Simulation summary

## Pd3Nb2Se8 (space group Pbam), at 6 GPa
SevenNet-0 (machine-learned potential) results
volume: 20.3 Å³ per atom

## GaN (gallium mononitride) (space group No. 194), under an applied pressure of 4.5 GPa
LDA results
volume: 13.2 Å³ per atom
experiment: GaN (P63mc) at ambient pressure: volume 11.52 Å³/atom (diffraction)

## A15 Mo3Pt (space group Pm-3n), -2.4% uniaxial strain along [111]
EAM (force field) results
volume: 15.9 Å³ per atom
experiment: unstrained Mo3Pt (Pm-3n): volume 15.50 Å³/atom (diffraction)

## Cu6Sn5 (space group C2/c), -3% biaxial strain in the (001) plane
MACE-MPA-0 (machine-learned potential) results
volume: 17.8 Å³ per atom
experiment: unstrained Cu6Sn5 (C2/c): volume 17.78 Å³/atom (diffraction)

## fcc titanium
PBEsol results
volume: 16.6 Å³ per atom
experiment: Ti (P63/mmc): volume 17.66 Å³/atom (diffraction)

## YLaMgO4 (space group No. 107), under an applied pressure of 2 GPa
r2SCAN results
volume: 12.6 Å³ per atom

## ReWS4 (space group No. 187)
rev-vdW-DF2 results
volume: 17.8 Å³ per atom

## GeSiO4 (space group No. 9)
rigid-ion Morse (force field) results
remark: doubtful: it relaxed to a cell whose proportions differ from the given one's by over 8%
volume: 20.6 Å³ per atom

## Ga2Cd3O6 (space group No. 160)
SevenNet-0 (machine-learned potential) results
volume: 13.8 Å³ per atom

## MoTiSi4 (space group No. 13)
r2SCAN results
volume: 13.7 Å³ per atom

## ZrHf4S2Se8 (space group No. 164), under an applied pressure of 6 GPa
PBE+D3(BJ) results
volume: 21.0 Å³ per atom

## Cu5Pt3 (space group No. 10)
EAM (force field) results
volume: 12.3 Å³ per atom

## FeVO3 (space group No. 146)
PBE results
volume: 10.2 Å³ per atom

## GaInN2 (space group No. 8), under biaxial strain of +1.2% in the (010) plane
PET-OMAD-S (machine-learned potential) results
volume: 13.5 Å³ per atom

## SnGeO2 (space group No. 8)
rev-vdW-DF2 results
volume: 16.6 Å³ per atom

## Al2AsSb (space group P-4m2)
PBE results
volume: 26.8 Å³ per atom

## Cd2Hg2O3Te (space group No. 123)
MACE-MPA-0 (machine-learned potential) results
volume: 19.4 Å³ per atom

## W7Na (space group No. 115)
PBE results
volume: 16.5 Å³ per atom

## GaIn3P3As (space group No. 25)
PBEsol results
volume: 24.6 Å³ per atom

## MoSiC2 (space group No. 156), under biaxial strain of -1.5% in the (0001) plane
PET-OMat-S (machine-learned potential) results
volume: 11.3 Å³ per atom

## W4PI (space group No. 99)
rev-vdW-DF2 results
volume: 18.2 Å³ per atom

## wurtz-stannite Cu2MgSiSe4, ε_[100] = -1.5%, uniaxial
PET-OMat-S (machine-learned potential) results
volume: 22.4 Å³ per atom
experiment: unstrained Cu2MgSiSe4 (Pmn21): volume 21.98 Å³/atom (293 K, diffraction)

## ScAgGe (space group P-62m)
PET-OMat-S (machine-learned potential) results
volume: 18.7 Å³ per atom

## ZnCd6STe6 (space group No. 8)
Stillinger-Weber (force field) results
volume: 31.7 Å³ per atom

## GeSi2C2Sn (space group Cm)
PBEsol results
volume: 15.0 Å³ per atom

## Ru5Nb3TaTi (space group No. 6)
PBE results
volume: 15.7 Å³ per atom

## Sn2Se3Te (space group No. 164)
PBE+D3(BJ) results
volume: 26.7 Å³ per atom

## Pt2GaBi (space group Pmmn)
PBEsol results
volume: 19.5 Å³ per atom

## SnPbAu4P4 (space group No. 38)
PET-OMat-S (machine-learned potential) results
volume: 21.4 Å³ per atom

## RuWN (space group No. 129)
PBEsol results
volume: 11.3 Å³ per atom

## TiHf3O8 (space group No. 221)
r2SCAN results
volume: 10.3 Å³ per atom

## InScYN3 (space group No. 44)
MACE-MPA-0 (machine-learned potential) results
volume: 13.1 Å³ per atom